Calculations on CuCoAl2 (Fm-3m) with DFT-PBEsol yield a min. optical phonon freq. at Γ (imag. as negative) of 159.1 cm^-1.

Calculations on NbN (Fm-3m) (at 2.5 GPa) with rev-vdW-DF2 (remark: doubtful) yield an electronic DOS in a window of about ±0.2 eV centered on the Fermi energy of 0.454 states/eV per atom.

With PET-OMat-S (machine-learned potential), we obtain for SnGeO$_{4}$ (R$\bar{3}$m) an average volume per atom of 25.1 Å^3/atom.

In experiments on YPd3 (Pm-3m), the volume is 16.83 Å³/atom (diffraction). With DFT-PBEsol, we obtain for L12 YPd3 (Pm-3m) an average volume per atom of 16.7 Å^3/atom.

Calculations on EuCo$_{12}$B$_{6}$ (R$\bar{3}$m) with PBE+U yield an average volume per atom of 10.1 Å^3/atom.

With DFT-PBE, we obtain for SnGeTi2O8 (Pmmm) (+1.6% uniaxial strain along [001], other dimensions held) an electron band mass of 0.47 m_e.

Calculations on HfZr2TiO8 (I-42m) (-1% biaxial strain in the (110) plane) with DFT-PBEsol yield an energy relative to the unstrained structure of 0.924 meV per atom and an average in-plane stress (tensile positive) of -1.380 GPa.

Measurements on unstrained SiC (2H wurtzite, P63mc) find a density of 3.2 g/cm³ (single crystal, X-ray density, X-ray diffraction). Measurements on unstrained SiC (α, wurtzite, P63mc) find a = 3.081, c = 5.039 Å. With DFT-PBEsol, we obtain for wurtzite SiC (-1% biaxial strain parallel to (0001)) a lattice parameter along the a axis of 3.047 angstrom, a unit-cell edge length c of 5.061 angstrom, a ρ$_{calc}$ of 3.273 g/cm3, an avg. NN distance r$_{NN}$ of 1.870 angstrom, a d$_{min}$(Si–first shell) of 1.870 angstrom and a longest Si bond length in the first coordination shell of 1.895 angstrom.

With DFT-PBEsol, we obtain for GeSiO4 (P21) (+2.25% shear strain between [001] and [010]) an electron band mass of 0.67 m_e.

Calculations on NaC (I4$_{1}$/acd) with DFT-PBE yield a computed minimum direct band gap of 3.526 eV.

Calculations on SmLaCrGa$_{6}$ (F$\bar{4}$3m) with PET-OMat-S (machine-learned potential) yield a min. optical phonon freq. at Γ (imag. as negative) of 68.71 cm^-1.

Calculations on CoNiSi$_{4}$ (R$\bar{3}$m) (+4.5% strain along [0001], no Poisson relaxation) with DFT-PBE yield an electronic DOS in a window of about ±0.2 eV centered on the Fermi energy of 0.212 states/eV per atom and a uniaxial stress σ (positive in tension) of 10.69 GPa.

With PET-MAD-S 1.6+D3(BJ) (machine-learned potential), we obtain for HfPtS4 (P2/m) an enthalpy of formation of -1.12 eV/atom.

Calculations on Ca3BiPO8 (R3m) with SevenNet-0 (machine-learned potential) yield an average volume per atom of 14.3 Å^3/atom.

With PBE+D3(BJ), we obtain for HfNCl (R-3m) (+2.4% biaxial strain in the (0001) plane) a static relative permittivity of 11.3.

Calculations on Sr$_{2}$Ge$_{2}$As$_{3}$Cl$_{3}$ (Cm) with DFT-PBE yield a ρ$_{calc}$ of 3.864 g/cm3, an avg. NN distance r$_{NN}$ of 2.706 angstrom, a lattice parameter along the a axis of 15.77 angstrom, a length of lattice vector b of 4.433 angstrom, a unit-cell edge length c of 8.823 angstrom and an angle between the a and c axes of the conventional cell of 114.8 degrees.

Calculations on LiCd (P$\bar{6}$m2) with DFT-PBE yield an enthalpy of formation of -0.17 eV/atom.

Calculations on Mg5ZnO6 (C2/m) (-2.4% biaxial strain in the (001) plane) with rigid-ion Morse (force field) yield an average volume per atom of 9.2 Å^3/atom.

With DFT-PBE, we obtain for SnTeO$_{5}$ (Pnma) a min. optical phonon freq. at Γ (imag. as negative) of -163.4 cm^-1.

Calculations on LiAlS$_{2}$ (R3m) with PET-OMat-S (machine-learned potential) yield an average volume per atom of 20.1 Å^3/atom.

As measured, Ni2B (I4/mcm) has a volume of 8.82 Å³/atom (diffraction). With PET-OMAD-S (machine-learned potential), we obtain for Ni2B (I4/mcm) an average volume per atom of 8.5 Å^3/atom.

With DFT-PBE, we obtain for TiSnS$_{3}$Se (P3m1) (remark: doubtful: the gap is so narrow that the bands may be crossed or inverted) a computed bandgap of 0.04 eV.

When SnO2 (tetragonal, P42/mnm) is measured, the formation enthalpy is -580.7 kJ/mol (298 K). With DFT (r2SCAN), we obtain for SnO$_{2}$ (P6$_{4}$22) an enthalpy of formation of -1.36 eV/atom.

With DFT-PBEsol, we obtain for YAlN$_{2}$ (R$\bar{3}$m) an electron band mass of 0.31 m_e.